Calculated properties

With PET-OMat-S (machine-learned potential), we obtain for Pt2RhSc in P4/mmm a volume per atom of 16 Å3/atom. With GGA-PBEsol, we obtain for Mn2P in I4/mcm a volume per atom of 11 Å3/atom. In the lab, Mn2P (P-62m) shows a volume of 12.26 Å³/atom (diffraction). Calculations on AlCuY2 in P4/mmm with HSE yield a volume per atom of 23 Å3/atom. With optB86b-vdW, we obtain for V3Ta2HfN6 in P-6m2 a volume per atom of 10 Å3/atom. With vdW-DF2, we obtain for LaY2LuO6 in P3m1 a volume per atom of 15 Å3/atom. With GGA-PBEsol, we obtain for MoTi in Cmm2 a volume per atom of 16 Å3/atom. With GGA-PBEsol, we obtain for CdZn8 in I4/mmm a volume per atom of 15 Å3/atom. With optB88-vdW, we obtain for TaTi3Ge2 in I4mm a volume per atom of 16 Å3/atom. With vdW-DF3-opt1, we obtain for InSb (+1.5% biaxial strain in the (111) plane) a volume per atom of 36 Å3/atom. In experiments on unstrained InSb (F-43m), the volume is 33.85 Å³/atom (diffraction). With PET-OMAD-S (machine-learned potential), we obtain for PdRuP in F-43m a volume per atom of 14 Å3/atom. With HSE, we obtain for YOF in P21/c a volume per atom of 14 Å3/atom. Experimentally, YOF (R-3m) has a volume of 13.10 Å³/atom (diffraction). With r²SCAN, we obtain for K6F4BrCl in C2/m a volume per atom of 25 Å3/atom. With r²SCAN, we obtain for O3-CoNaO2 in R-3m a volume per atom of 9 Å3/atom. With rSCAN, we obtain for L12 Ir3Nb (at 2 GPa) a volume per atom of 15 Å3/atom. In experiments on Ir3Nb (Pm-3m) at ambient pressure, the volume is 14.75 Å³/atom (diffraction). Calculations on InLaO3 in P63/mmc (-2.4% biaxial strain in the (0001) plane) with HSE yield a volume per atom of 15 Å3/atom. In the lab, unstrained InLaO3 (Pnma) shows a volume of 13.97 Å³/atom (295 K, diffraction). With HISS, we obtain for AuNi2Pt3 in P4/mmm (remark: doubtful) a volume per atom of 15 Å3/atom.